When orthorhombic Nb3KO8 (space group Pmmn, No. 59) is calculated with HSE06 (remark: without LO-TO splitting), the highest optical phonon frequency at Γ is 1018 cm⁻¹. When cubic La2O3 is calculated with HSE06 (remark: without LO-TO splitting), the highest optical phonon frequency at Γ is 520 cm⁻¹. Experimentally, La2O3 (P-3m1) has a highest zone-centre phonon of 408 cm⁻¹ (single crystal, Raman spectroscopy). When CdIn3AsTe4 (space group P1) is calculated with r2SCAN+rVV10 (remark: without LO-TO splitting), the highest optical phonon frequency at Γ is 218 cm⁻¹. We ran HSEsol on Mg3CdTe4 (space group P-43m) (remark: without LO-TO splitting) and found that its highest optical phonon frequency at Γ is 274 cm⁻¹. When γ-GaSe (space group R3m) is calculated with HSE06+D3 (remark: without LO-TO splitting), the highest optical phonon frequency at Γ is 318 cm⁻¹. In experiments on GaSe (R3m), the highest zone-centre phonon is 307.4 cm⁻¹ (γ, single crystal, 298 K, A1 mode, Raman scattering). When monoclinic Ti6Na2O13 (space group C2/m, No. 12) is calculated with r2SCANh (remark: without LO-TO splitting), the highest optical phonon frequency at Γ is 977 cm⁻¹. When α-Sr3(PO4)2 (space group R-3m) is calculated with r2SCAN (remark: without LO-TO splitting), the highest optical phonon frequency at Γ is 1070 cm⁻¹. Experimentally, Sr3(PO4)2 (R-3m) has a highest zone-centre phonon of 1071 cm⁻¹ (powder, Raman). We ran r2SCAN+U on triclinic Fe3Na5Sb2O10 (space group P1, No. 1) (remark: without LO-TO splitting) and found that its highest optical phonon frequency at Γ is 637 cm⁻¹. We ran r2SCAN on trigonal CaAs2O6 (space group P-31m, No. 162) (remark: without LO-TO splitting) and found that its highest optical phonon frequency at Γ is 754 cm⁻¹. When tetragonal Zn2SiS4 (space group I-42m, No. 121) is calculated with r2SCANh (remark: without LO-TO splitting), the highest optical phonon frequency at Γ is 536 cm⁻¹. When monoclinic VNbO5 (space group Cc, No. 9) is calculated with r2SCAN (remark: without LO-TO splitting), the highest optical phonon frequency at Γ is 1012 cm⁻¹. When rhombohedral ScCu3Se3 (space group R-3, No. 148) is calculated with r2SCAN (remark: without LO-TO splitting), the highest optical phonon frequency at Γ is 219 cm⁻¹.